SnSi4C5 [P3m1] by PET-MAD-S 1.6 (machine-learned potential) => polycrystalline shear modulus in the Voigt-Reuss-Hill approximation 148.8 GPa, Young's modulus (Voigt–Reuss–Hill average) 356.0 GPa, c11 416.5 GPa, c12 102.4 GPa, c13 59.37 GPa, c33 484.1 GPa
Ti4SnPN2 [P-6m2] by r2SCAN => D(E) averaged from about 0.2 eV below to about 0.2 eV above EF 0.528 states/eV per atom
Cs2AgSbCl6 double perovskite by PBEsol (remark: without LO-TO splitting) => ω_max(Γ) 269 cm⁻¹ [experimental value: highest zone-centre phonon = 288 cm⁻¹ (powder, Raman)]
Zn5S4Te [R3m], P = 1.5 GPa by HSE06 => lowest optical-branch frequency at the BZ center (negative for an imaginary mode) 37.38 cm⁻¹
Ru3Zn2Si [Cmmm] by r2SCAN+rVV10 => volume per atom 13 Å3/atom
CuGaSe2 [I-42m] by r2SCAN => volume per atom 24 Å3/atom [experimental value: CuGaSe2 (I-42d): volume = 21.76 Å³/atom (293 K, diffraction)]
K6Au4BrCl [I4/mmm] by PET-OMat-S (machine-learned potential) => E_form -0.8 eV atom⁻¹
GaIn4As3Sb2 [R3m] by LDA => E_form -0.2 eV atom⁻¹